DFT results

compound  symmetry  system  functional  remark  calculated band gap [eV]  experiment
monoclinic Al$_2$Mo$_3$O$_{12}$  -  -  r2SCAN0  -  6.62  -
Ag$_2$GeS$_3$  Cmc2$_1$, no. 36  on the r2SCAN structure  r2SCANh  -  1.56  band gap 1.98 eV (optical absorption edge)
bunsenite (NiO)  -  -  DFT-PBE  -  0.95  band gap 4.0 eV (NaCl type)
CsYHgSe$_3$  Cmcm, no. 63  on the r2SCAN+rVV10 structure  r2SCAN with its own U and V  -  1.88  optical gap 2.54 eV (orthorhombic, single crystal, (001) face)
cubic Cs$_2$SnBr$_6$  -  -  DFT-HSE06  -  2.75  -
InBr3  C2/m  -  r2SCAN+D3  -  3.06  -
PtAs$_2$  Pa$\bar{3}$, no. 205  on the r2SCAN structure  CAM-B3LYP  -  2.65  band gap 0.8 eV (thermal gap)
K$_2$FeGe$_3$Se$_8$  P2$_1$, no. 4  -  optB86b-vdW  -  0.00  band gap 1.95 eV (monoclinic)
spinel Si$_3$N$_4$  -  on the r2SCAN structure  DD-r2SCANH  -  5.55  band gap 4.8 eV (cubic spinel, powder, soft X-ray absorption and emission spectroscopy)
perovskite PrScO$_3$  -  -  vdW-DF2  4f levels left out  4.19  band gap 4.74 eV
NaSc(SeO₃)₂  Pnma  -  r2SCANh  -  5.18  optical gap 5.5 eV (298 K, UV-vis diffuse reflectance)
LiSrAl$_3$N$_4$  P$\bar{1}$, no. 2  -  B3LYP  -  4.66  band gap 4.7 eV
bixbyite In2O3  Ia-3  -  r2SCAN+D3  -  1.70  optical gap 3.75 eV (direct, undoped)
orthorhombic BaBr$_2$  Pnma, no. 62  on the r2SCAN+rVV10 structure  evGW0  -  7.08  -
K$_4$Nb$_2$S$_{11}$  Pca2$_1$, no. 29  on the r2SCAN+rVV10 structure  r2SCAN0  -  3.18  -
ilmenite (FeTiO$_3$)  -  -  r2SCAN+rVV10  -  0.07  -
BN  F-43m  -  BLYP  -  4.84  band gap 6.36 eV (zincblende, 298 K)
rhombohedral BiFeO3  R3c  -  optB86b-vdW  -  0.93  -
rock-salt TmTe  Fm$\bar{3}$m, no. 225  4f electrons in the valence, on the r2SCAN+U structure  DFT-HSE06  -  0.56  band gap 0.3 eV (rocksalt)
perovskite GdMnO$_3$  -  -  PBE+D3  -  0.00  band gap 1.2 eV (UV-visible absorption)
CsGdZnTe$_3$  Cmcm, no. 63  -  vdW-DF-cx  -  0.93  optical gap 2.13 eV (at an unstated temperature, by optical absorption, on a single crystal)
CuCd(SeO$_3$)$_2$  P2$_1$/c, no. 14  on the r2SCAN structure  r2SCANh  -  3.25  -
tetragonal BaC$_2$  I4/mmm, no. 139  -  rVV10  -  1.50  -
beta-NaFeO2-type LiGaS$_2$  -  on the r2SCAN structure  QSGW with the vertex  -  5.07  optical gap 4.02 eV (at 80 K, from a Tauc plot of absorption, on a single crystal)